First-principles data

We ran DFT (PBEsol) on TiSiO$_{4}$ (P$\bar{3}$m1, No. 164) and found that its ΔE$_{f}$ is -2.87 eV per atom.
When GeSi6C7 (R3m) is calculated with DFT (PBE), the density is 3.592 g cm⁻³, the average nearest-neighbor distance is 1.901 Å, the a-axis length is 3.118 Å, the unit cell dimension c is 53.56 Å and the average distance from the Ge site to its 4 nearest neighbors is 1.953 Å.
We ran DFT (PBE) on Na$_{2}$TaNbO$_{6}$ (R3, No. 146) (biaxial ε$_{∥}$ = -0.75%, (0001) plane) (remark: doubtful) and found that its hole effective mass (harmonic mean over directions) is 2.468 m₀.
We ran DFT (r2SCAN) on Pb$_{2}$GeSi$_{5}$ (Cm, No. 8) (-3% uniaxial strain parallel to [010]) and found that its atomic volume is 24.2 Å³ per atom.
We ran DFT-LDA on SiS2-type BeCl$_{2}$ and found that its G$_{H}$ is 7.38 GPa, its Hill-averaged Young's modulus is 18.97 GPa and its polycrystalline Poisson's ratio ν (Hill average) is 0.285.
When a two-dimensional (2D) nanosheet of Ga$_{2}$SeS (under an in-plane biaxial strain of +3%) is calculated with HSE06@PBE, the ionization potential (IP) is 6.34 eV.
When a two-dimensional (2D) nanosheet of PtZrTiS$_{6}$ (under an in-plane biaxial strain of +1.5%) is calculated with DFT (r2SCAN), the E$_{vac}$ − E$_{CBM}$ is 5.32 eV.
When In$_{6}$Se$_{7}$ (P2$_{1}$/m, No. 11) (+2% uniaxial strain parallel to [100]) is calculated with DFT (PBE), the a-axis length is 9.811 Å, the b-axis length is 4.128 Å, the unit cell dimension c is 17.93 Å, the density is 5.787 g cm⁻³, the average nearest-neighbor distance is 2.758 Å and the shortest In–X distance (X in the first shell) is 2.687 Å. Measurements on In6Se7 (P21/m) find a = 9.433 Å (on the paper's own axes).
We ran r2SCAN+rVV10 on PbGeSe$_{2}$ (P4mm, No. 99) and found that its atomic volume is 26.2 Å³ per atom.
We ran DFT (PBE) on Ru (Fm-3m) and found that its atomic volume is 13.8 Å³ per atom. As measured, Ru (P63/mmc) has a volume of 13.57 Å³/atom (diffraction).
When HfZrO4 (I41/a) (-0.8% uniaxial strain along [001]) is calculated with optB88-vdW (remark: doubtful), the hole effective mass (harmonic mean over directions) is 1.493 m₀.
When Li$_{3}$SbO$_{4}$ (I4/mmm, No. 139) is calculated with HSEsol, the theoretical E$_{g}$^dir is 3.919 eV.